{"formula": "RuPtGeSi", "sg": "Pmc21", "xc": "PBEsol+DMFT", "theoretical energy gap [eV]": 0.00}
{"formula": "rhombohedral MgCd₃SSe₃", "sg": "R3m", "case": "-1% biaxial strain in the (0001) plane", "xc": "TASK", "theoretical energy gap [eV]": 2.39}
{"formula": "rhombohedral InGaF₆", "sg": "R-3", "xc": "HSE06", "theoretical energy gap [eV]": 6.98}
{"formula": "hexagonal NaScCdH₆", "sg": "P-6", "xc": "DD-RSH-CAM", "theoretical energy gap [eV]": 3.66}
{"formula": "tetragonal Cs₂TaOBrCl₄", "sg": "I4mm", "xc": "PBEsol", "theoretical energy gap [eV]": 2.24}
{"formula": "Li3BN2", "sg": "P42/mnm", "xc": "r²SCAN", "theoretical energy gap [eV]": 4.02}
{"formula": "monoclinic YScNb₂O₈", "sg": "P2", "xc": "TASK", "theoretical energy gap [eV]": 4.57}
{"formula": "orthorhombic InVO₄", "case": "-0.75% biaxial strain in the (100) plane", "xc": "HSE06", "theoretical energy gap [eV]": 4.71}
{"formula": "monoclinic CsH₂N", "sg": "P2₁/m", "xc": "GW (G₀W₀@HSE06)", "theoretical energy gap [eV]": 4.72}
{"formula": "rhombohedral Si₂Ge₃", "sg": "R-3m", "xc": "HISS", "theoretical energy gap [eV]": 1.18, "measured": "Si0.4Ge0.6 (alloy, amorphous): optical gap 1.41 eV (film, hydrogenated alloy)"}
{"formula": "rhombohedral YOH", "sg": "R-3m", "xc": "HSE06", "theoretical energy gap [eV]": 4.07, "measured": "YOH (fcc): optical gap 3.6 eV (film, direct allowed transitions, approximate value)"}
{"formula": "tetragonal YRhCuSi₂", "sg": "I-4m2", "case": "on the lattice of YAuCuSi2", "xc": "r²SCAN", "theoretical energy gap [eV]": 0.00}
{"formula": "cubic Ga₄P₃Bi", "sg": "P-43m", "xc": "HSE06", "theoretical energy gap [eV]": 0.66}
{"formula": "MgSr2Zn", "sg": "Fm-3m", "case": "on the lattice of MgLa2Zn", "xc": "HSE06", "theoretical energy gap [eV]": 0.00}
{"formula": "Na2Pd3Se4", "sg": "Fmmm", "xc": "r²SCAN+D3(BJ)", "remark": "doubtful: the gap is so narrow that the bands may be crossed or inverted", "theoretical energy gap [eV]": 0.13}
{"formula": "In5AsSb4", "sg": "R3m", "xc": "PBEsol+D3(BJ)", "theoretical energy gap [eV]": 0.00}
{"formula": "RhNiSb", "sg": "P4/nmm", "xc": "PBEsol", "theoretical energy gap [eV]": 0.00}
{"formula": "tetragonal W₂NbRu₂Cu", "sg": "P4mm", "case": "on the lattice of Ta2NbRu2Cu", "xc": "WC", "theoretical energy gap [eV]": 0.00}
{"formula": "orthorhombic WRuPtNi", "sg": "Pmmm", "xc": "HSE06", "theoretical energy gap [eV]": 0.00}
{"formula": "rhombohedral K₃Sc₂AlSb₃H₃", "sg": "R3", "xc": "r²SCAN", "theoretical energy gap [eV]": 1.80}
{"formula": "tetragonal CaAg₂Zn₂", "sg": "I4/mmm", "xc": "HSE06", "theoretical energy gap [eV]": 0.00}
{"formula": "trigonal SrMgPd₂Zn₂", "sg": "P-3m1", "xc": "HISS", "theoretical energy gap [eV]": 0.00}
{"formula": "CuIn2AsTe2", "sg": "I-4m2", "xc": "r²SCAN", "remark": "doubtful: the gap is so narrow that the bands may be crossed or inverted", "theoretical energy gap [eV]": 0.09}
{"formula": "tetragonal AuCuGa₂Se₄", "sg": "I-42m", "xc": "HISS", "theoretical energy gap [eV]": 0.97}
{"formula": "TaRh2Zn", "sg": "Fm-3m", "xc": "HSE06", "theoretical energy gap [eV]": 0.00}
{"formula": "TiCoGe", "sg": "P63/mmc", "xc": "WC", "theoretical energy gap [eV]": 0.00}
{"formula": "rhombohedral TlInO₂", "sg": "R-3m", "xc": "evGW0@PBEsol", "theoretical energy gap [eV]": 1.29}
{"formula": "monoclinic Zn₆Te₅S", "sg": "Cm", "case": "-1% biaxial strain in the (001) plane", "xc": "M05-2X", "theoretical energy gap [eV]": 4.45}
{"formula": "ScGaN2", "sg": "R-3m", "case": "+2.4% uniaxial strain along [11-20]", "xc": "revPBE0", "theoretical energy gap [eV]": 3.32}
{"formula": "tetragonal BaPt₂Ga₂", "sg": "I4/mmm", "xc": "vdW-DF2", "theoretical energy gap [eV]": 0.00}
{"formula": "α-alane (AlH₃)", "xc": "evGW0@PBEsol", "theoretical energy gap [eV]": 4.63, "measured": "optical gap 3.72 eV (powder, UV-vis diffuse reflectance absorption edge)"}
{"formula": "rhombohedral In₂GaAlP₄", "sg": "R3m", "xc": "WC", "theoretical energy gap [eV]": 0.83, "measured": "Al0.25Ga0.25In0.5P (alloy, F-43m): band gap 2.25 eV (disordered alloy, at direct-indirect crossover composition)"}